Simulation summary

According to DFT-HSE06, LaIrZn [P-6m2] (+2.4% uniaxial strain along [1-100]) has a cell volume per atom of 22.0 A^3/atom.

According to DFT-r2SCAN, Re₂NbZr [P4/mmm, #123] has a cell parameter a of 3.233 angstrom, a c-axis lattice parameter of 6.512 angstrom, a D_calc of 13.58 g/cc, an average nearest-neighbor distance of 2.786 angstrom, a shortest Zr–neighbor distance in the first coordination shell of 2.849 angstrom and a longest Zr bond length in the first coordination shell of 2.849 angstrom.

According to r2SCAN+rVV10, Zn₆Zr₄NbTi [I4/mmm, #139] (remark: doubtful: the cell and its end members may not have kept one structure) has an E_mix (ref. TiZr₂Zn₃ and NbZr₂Zn₃, both P4/mmm) of 8.018 meV per atom.

At the PBE0 level, MgRb₂CsCl₅ [Immm, #71] shows a calculated direct gap E_g,dir of 6.752 eV.

At the DFT (LDA) level, CuGeAsTe [R3m, #160] shows an enthalpy of formation of 0.01 eV/atom.

According to RPA@r2SCAN, Cu₂RhTi [I4/mmm, #139] has an enthalpy of formation of -0.38 eV/atom.

According to HISS, InHgMoF₆ [P312, #149] has a magnetic moment of 0.11 μB/atom.

At the DFT-PBEsol level, Ga [Cmcm] shows a cell volume per atom of 18.0 A^3/atom. Experiment gives it a volume of 18.68 Å³/atom (257 K, diffraction).

According to DFT-r2SCAN, CdPb₄TeSe₄ [I4/m, #87] has a calculated band gap of 0.67 eV.

At the MACE-MPA-0 (machine-learned potential) level, SrBa₂H₃O₃Br₃ [R3, #146] shows an enthalpy of formation of -2.16 eV/atom.

At the DFT-PBEsol level, TiSi₄C₅ [I-4, #82] shows a cell volume per atom of 10.8 A^3/atom.

According to DFT (LDA), MgGeAs2 [I-42d] (at 1.5 GPa) has a cell volume per atom of 23.5 A^3/atom.

At the DFT-PBEsol level, Au3NbSe3Te [R3m] shows a calculated direct gap E_g,dir of 1.041 eV.

According to DFT-PBEsol, PbGe2 [P-3m1] (on the lattice of SnGe2) has an electronic DOS in a window of about ±0.2 eV centered on the Fermi energy of 0.138 states/eV per atom.

According to DFT-r2SCAN, AlZn₃ [C2/m, #12] (+2% biaxial strain in the (010) plane) has a lowest ω_opt(Γ) (< 0 if imaginary) of 80.53 cm⁻¹.

According to DFT-PBEsol, PbSrTl₂Br₆ [R3, #146] has a cell volume per atom of 37.5 A^3/atom.

According to DFT-HSE06, scheelite NbYO₄ (+1.5% uniaxial strain along [001]) has a calculated band gap of 5.48 eV. Experiment gives unstrained NbYO4 (monoclinic fergusonite, C2/c) a band gap of 4.56 eV (powder, 300 K, diffuse reflectance).

According to DFT (LDA), GaAu₂ [P6₃/mmc, #194] has a lowest ω_opt(Γ) (< 0 if imaginary) of 62.24 cm⁻¹.

At the DFT-HSE06 level, Al₃In₃P₂Sb₄ [P3m1, #156] (remark: without LO-TO splitting) shows a top zone-centre optical mode of 421 cm⁻¹.

At the PET-OMAD-S (machine-learned potential) level, MgB [R-3m, #166] shows an incompressibility of 98 GPa.

At the optB88-vdW+U level, CoScSi [P4/nmm, #129] shows an electronic DOS in a window of about ±0.2 eV centered on the Fermi energy of 0.718 states/eV per atom.

At the rSCAN level, delafossite InAgO₂ [R-3m, #166] (-1% uniaxial strain along [11-20]) shows a cell volume per atom of 14.7 A^3/atom. Experiment gives unstrained InAgO2 (R-3m) a volume of 14.63 Å³/atom (diffraction).

At the DFT-PBEsol level, Ta₂Ti [I4/mmm, #139] shows an electronic DOS in a window of about ±0.2 eV centered on the Fermi energy of 1.810 states/eV per atom, an avg. Fermi velocity v_F of 3.416 10⁵ m/s, a direction-averaged Drude plasma frequency of 6.638 eV, an ab-plane unscreened plasma frequency of 7.020 eV, a Drude ħω_p (c-axis component) of 5.799 eV and a (ρλ)_avg over directions of 4.556 10⁻¹⁶ Ω m².

According to DFT-PBEsol, Co₈RhNi [P4/m, #83] has a magnetic moment of 1.47 μB/atom.